AuSbO4 [I-4] by HSEsol => calculated E_g^dir 3.890 eV, harmonic mean of the directional hole effective masses 2.211 mₑ
BaSiN₂ [#122] by PBEsol => calculated E_g^dir 2.444 eV [measured: BaSiN2 (Cmce): optical gap 4.1 eV (roughly, at an unstated temperature)]
BrF₅ [#36], 3 GPa by HISS => calculated E_g^dir 5.894 eV
CaAl₂S₄ [#166], sheared by +1.5% between the [11̄00] and [0001] axes by DD-PBE0 => calculated E_g^dir 3.289 eV [measured: CaAl2S4 (Fddd): optical gap 4.83 eV (at 13 K, by optical absorption, on a single crystal)]
RbAgPo [#129] by M06-SX => calculated E_g^dir 0.738 eV
ordered Sc₀.₄In₀.₄Al₀.₂N [#160], 8 GPa by r2SCAN => calculated E_g^dir 2.900 eV
Cs₄Sn₃PbSb₄ [#156], biaxially strained by -2.4% in the (101̄0) plane by HSE06 => calculated E_g^dir 0.631 eV, E_strained − E_unstrained 5.735 meV per atom, average in-plane stress (tensile positive) -0.925 GPa
BiSbOS2 [P4/nmm], +3% biaxial strain in the (001) plane by rVV10 => calculated E_g^dir 0.418 eV
Cs₂LiAlCl₆ [#225] by GW (G0W0 from HSE06) => calculated E_g^dir 7.082 eV
wolframite InTaO4 [P2/c] by DD-r²SCANH => calculated E_g^dir 6.385 eV
Ba₂SrSb₂ [#164], at the lattice parameters of Ba₂SrBi₂ by r2SCAN => calculated E_g^dir 0.921 eV
CaSO₄ [#63] by DSH => calculated E_g^dir 10.20 eV